| Formula | Symmetry | System | Functional | Remark | Result | experiment |
|---|---|---|---|---|---|---|
| hexagonal WC | P-6m2 | - | r²SCAN | - | cell parameter a 2.912 Å; lattice parameter c 2.836 Å | a = 2.9, c = 2.831 Å (hexagonal, MoC type) |
| Sb2Te3 | Pnma | - | PET-OMat-S+D3(BJ) (machine-learned potential) | - | formation energy -0.09 eV/atom | Sb2Te3 (rhombohedral, R-3m): formation enthalpy = -56.5 kJ/mol, or -0.117 eV/atom (298 K) |
| coesite (SiO2) | - | antimony atom occupying a silicon lattice site (SbSi) (site 2 of 2), 1 in every 8 substituted | PBEsol | - | net spin magnetization integrated over the cell 1 μ_B; highest spin moment of any atom 0.243 μ_B | - |
| Mn2Co4GaSi | R-3m | neutral manganese on the silicon site (MnSi), 32-atom cell, μi = μi(pure element) | PET-OMat-S (machine-learned potential) | - | E_f 1.76 eV | - |
| (110)-oriented Ba2Te3 surface | I41md | film thickness 9.4 Å | HSE06 | - | calculated bandgap energy 1.59 eV | - |
| SnPbO2 | - | sheet | HSE06 | - | ionization potential 5.20 eV | - |
| BaAgAs | P63/mmc | neutral Ba vacancy, 24-atom cell, from the pure elements | LAK | doubtful: it includes the strain energy of another functional's geometry | E_f 3.71 eV | - |
| Cs2AgF4 | I4/mmm | - | PBE | - | cell volume per atom 21.8 Å^3/atom | volume = 21.27 Å³/atom (diffraction) |
| ordered PtNiGe0.75Si1.25 | Pm | cobalt atom occupying a nickel lattice site (CoNi) (next to 4 Pt and 6 Si), 1 in every 8 substituted | PBEsol | - | DOS within ~0.4 eV of EF 0.275 states/eV per atom | - |
| ordered Hf0.25Zr0.5Ti0.25Si2 | Cm | neutral titanium on the zirconium site (TiZr), 24-atom cell, μi = μi(pure element) | PBE | - | E_f 0.52 eV | - |
| AuCuSn2 | P-3m1 | (10-10) surface, 7.3 Å film | optB88-vdW | doubtful | DOS within ~0.2 eV of EF 0.546 states/eV per atom | - |
| NbNiAl2 | I-4m2 | - | PET-OMat-S (machine-learned potential) | - | incompressibility 135 GPa | - |